DFT-r2SCAN predicts that Pd7Fe5 (space group C2/m, #12) has a volume of 14.0 Å³ per atom.

r2SCAN+rVV10 gives Ba2TeO5 (space group C2/c, #15) a volume of 15.7 Å³ per atom.

DFT-r2SCAN predicts that Tl2Ba (space group P63/mmc, #194) (spin-restricted) has a volume of 34.6 Å³ per atom.

r2SCAN0 predicts that Sr3GeO5 (space group I4/mcm, #140) has a volume of 14.6 Å³ per atom.

DFT-r2SCAN gives CrB-type yttrium monosilicide a volume of 21.7 Å³ per atom.

vdW-DF-cx gives SnP2S6 (space group R3, #146) a volume of 22.2 Å³ per atom.

r2SCAN+rVV10 predicts that Sn3GaHf5 (space group P63/mcm, #193) has a volume of 20.4 Å³ per atom.

DFT-r2SCAN predicts that GaBeCuSe3 (space group I-42d, #122) has a volume of 20.2 Å³ per atom.

r2SCAN+rVV10 gives SnCuAgTe3 (space group P21/m, #11) a volume of 26.0 Å³ per atom.

DFT-PBEsol gives NiSc4Ge8 (space group Pmm2, #25) a volume of 17.3 Å³ per atom.

DFT-r2SCAN predicts that SnFeMn (space group P-3m1, #164) has a volume of 15.6 Å³ per atom.

r2SCAN+rVV10 gives tetragonal zirconium oxysulfide a volume of 13.7 Å³ per atom. When ZrOS (P213) is measured, the volume is 15.40 Å³/atom (diffraction).

r2SCAN+rVV10 gives Ta3NdO9 (space group P21/m, #11) a volume of 12.7 Å³ per atom. Experiment gives it a volume of 12.79 Å³/atom (diffraction).

DFT-r2SCAN gives Al2SiTe (space group Pna21, #33) a volume of 26.4 Å³ per atom.

r2SCAN+rVV10 gives AlZn2Sc3 (space group Cmmm, #65) a volume of 18.6 Å³ per atom.

DFT-r2SCAN predicts that Ag2CdSiSeS3 (space group Cm) has a volume of 23.0 Å³ per atom.

DFT-r2SCAN predicts that RuYB2 (space group Pnma, #62) has a volume of 12.4 Å³ per atom.

r2SCAN+U predicts that AlFeSr2O6 (space group P4/mmm, #123) has a volume of 11.1 Å³ per atom.

DFT-PBEsol predicts that Ru2Sc7Te2 (space group Imm2, #44) has a volume of 21.1 Å³ per atom.

DFT-r2SCAN gives V3O2Te4 (space group C2/m) a volume of 25.3 Å³ per atom.

rev-vdW-DF2 gives W5Nb (space group Cmmm, #65) a volume of 16.2 Å³ per atom.

r2SCAN+rVV10 predicts that CuAu-type GaInAs2 has a volume of 25.2 Å³ per atom.

DFT-r2SCAN gives L12 FeNi3 (space group Pm-3m) a volume of 10.8 Å³ per atom. Measurements on it find a volume of 11.14 Å³/atom (diffraction).

HSEsol predicts that In4HgTe3 (space group P2/c, #13) has a volume of 28.7 Å³ per atom.

r2SCAN+rVV10 predicts that AuCu3-type Sn3Th has a volume of 26.3 Å³ per atom. Experiment gives it a volume of 26.31 Å³/atom (diffraction).

DFT-r2SCAN predicts that In5AuBa2 (space group Amm2, #38) has a volume of 30.1 Å³ per atom.

DFT-PBEsol predicts that Ti5Sc3N8 (space group R-3m, #166) has a volume of 9.9 Å³ per atom.

DFT-r2SCAN predicts that ScAg2In4 (space group I4/mmm) has a volume of 22.0 Å³ per atom.

DFT-r2SCAN predicts that Ir2SrSi2 (space group I4/mmm, #139) has a volume of 17.8 Å³ per atom.

DFT-r2SCAN predicts that Nb2LaO6 (space group C2/m, #12) has a volume of 14.2 Å³ per atom.

DFT-r2SCAN gives Pt11Zr9 (space group I4/m, #87) a volume of 18.5 Å³ per atom. As measured, it has a volume of 18.26 Å³/atom (diffraction).

r2SCAN+rVV10 gives RbLaSiC4N8 (space group I-4, #82) a volume of 16.0 Å³ per atom.